Computed values

[MACE-MPA-0 (machine-learned potential)] Hf1 K1 La1 O6 Sc1 [F4̄3m]: lowest optical phonon at the zone centre (negative if imaginary) = -228.6 cm⁻¹
[PBE] InGaAlN₃ (indium gallium aluminum nitride) [P3m1]: static dielectric constant = 45
[PET-OMat-S (machine-learned potential)] Cr-Mn-Ga-In compound Cr₃MnGaIn [P4mm]: bulk modulus = 131 GPa
[PBE] ordered Rb₀.₅Li₀.₅TaO₃ [Pmm2], uniaxially strained by +2% along [100]: mean electron effective mass = 0.50 m_e
[PBE] 2H-SiC, wurtzite starting geometry: energy relative to the R3m structure = 3.40 meV/atom
[PBE] face-centered cubic Co, uniaxially strained by +1.5% along [111]: density of states within about 0.2 eV of the Fermi level = 1.179 states/eV per atom, mean Fermi velocity = 3.708 10⁵ m/s, spin polarisation near the Fermi level = -74.03 %, largest spin moment on one atom = 1.742 μB, energy relative to the unstrained cell = 2.815 meV/atom, uniaxial stress, positive in tension = 5.348 GPa; vs observed: Co (cubic close-packed (fcc), nanocrystalline, Fm-3m): ordered moment 1.8 μB (film, 21.6 nm, for Co, 300 K, SQUID magnetometry)
[MS2] TaWMo2P4 [Pmm2], +0.8% biaxial strain in the (001) plane: density of states within about 0.2 eV of the Fermi level = 0.374 states/eV per atom
[PBE+D3(BJ)] Se5 Te1 Zr3 [P3m1]: volume = 25 Å³/atom
[PBE] TiTa₂NbN₄ (titanium tantalum niobium nitride) [P2/m], pressurized to 1.5 GPa: density of states within about 0.2 eV of the Fermi level = 0.432 states/eV per atom
[SevenNet-0 (machine-learned potential)] ZnPtSe₂ (zinc platinum selenide) [P3̄m1]: formation energy = -0.3 eV/atom
[PBE] ordered Mg₀.₇₅Zn₀.₂₅O [Pm3̄m], +1% (001) biaxial strain: density = 4.255 g/cm³, mean distance to the nearest neighbour = 2.120 Å, shortest distance from O to its first shell of neighbours = 2.120 Å, longest distance from O to its first shell of neighbours = 2.158 Å, strain normal to the (001) plane = -0.778 %
[PBE] ordered Sn₀.₇₅Ge₀.₂₅O₂ [C2/m], uniaxially strained by -4.5% along [100]: longest distance from Sn to its first shell of neighbours = 2.111 Å, mean transverse strain = 1.520 %